cubic ReO3, under biaxial strain of -3% in the (111) plane; AM05; volume: 12.8 Å³ per atom [experiment: unstrained ReO3 (Pm-3m): volume 13.02 Å³/atom (diffraction)]
antiperovskite Ca3NBi (Pm-3m, cubic); HSE03; calculated smallest direct gap: 0.848 eV
trigonal BeCdSSe (P3m1, trigonal), under biaxial strain of -0.75% in the (0001) plane; PBE0@PBE; calculated smallest direct gap: 2.591 eV
zinc-blende AlAs (F-43m, cubic), uniaxially strained by -2.4% along [110]; r2SCAN; hole mass (harmonic mean over directions): 0.278 m_e; energy relative to the unstrained cell: 5.156 meV/atom; uniaxial stress, positive in tension: -3.003 GPa
gamma-CuTi-type TiAg, under biaxial strain of +1.5% in the (001) plane; PBEsol; resistivity at 300 K: 9.7 μΩ cm
NaCl-type BaS, under biaxial strain of +1% in the (001) plane; PBE+D3; calculated smallest direct gap: 2.477 eV [experiment: unstrained BaS (NaCl type, Fm-3m): smallest direct gap 3.94 eV (single crystal, 2 K, direct gap at X point)]
wurtzite ZnS (P63mc), +2% biaxial strain in the (0001) plane; PBEsol; bulk modulus: 70 GPa [experiment: unstrained ZnS (P63mc): bulk modulus 76 GPa (single crystal)]
trigonal Ni2RuGa3 (P-3m1, trigonal); LDA; density of states within about 0.4 eV of the Fermi level: 0.554 states/eV per atom